Calculated properties

According to PBEsol, TiNbAl6 in Cmmm has an atomic volume of 15.6 A^3/atom.
At the r2SCAN level, simple cubic BaBiO₃ shows a density of electronic states g(E) within roughly 0.2 eV on either side of the Fermi level of 0.153 states/eV per atom.
According to r2SCAN, Hg₃S₂Se in P4̄m2, No. 115 (P-4m2 order with 44% unlike pairs) has an atomic volume of 27.3 A^3/atom.
At the PBEsol level, Ni₃AgSb₂Bi in Cm, No. 8 (-1.5% uniaxial strain along [001]) shows an atomic volume of 17.6 A^3/atom.
According to rVV10, MoS₂ in R3̄m, No. 166 has an atomic volume of 18.4 A^3/atom. When MoS2 (R3m) is measured, the volume is 17.61 Å³/atom (diffraction).
According to PBEsol, Ba₂BiNbO₆ in P1̄, No. 2 has a m_e* of 0.48 mₑ.
According to HSE06, PbGe3 in P-4m2 (-0.5% biaxial strain in the (110) plane) has a calculated electronic band gap of 0.00 eV.
According to TM, ZrPt₂Se₆ in C2/m, No. 12 (-2.4% biaxial strain in the (001) plane) has a m_e* of 0.40 mₑ.
At the optB88-vdW level, Ir2Co2PdAl5 in C2/m shows a magnetization M of 0.09 μB per atom.
According to r²SCAN+SOC, W₂AuAl in I4/mmm, No. 139 has a calculated electronic band gap of 0.00 eV.
At the vdW-DF-C09 level, Y₄AgAuZn₂ in Pmm2, No. 25 shows a calculated electronic band gap of 0.00 eV.
At the GW (G0W0 from PBE) level, C₁₄H₈Se₂ in P2₁/c, No. 14 (at 6 GPa) shows a calculated electronic band gap of 3.41 eV.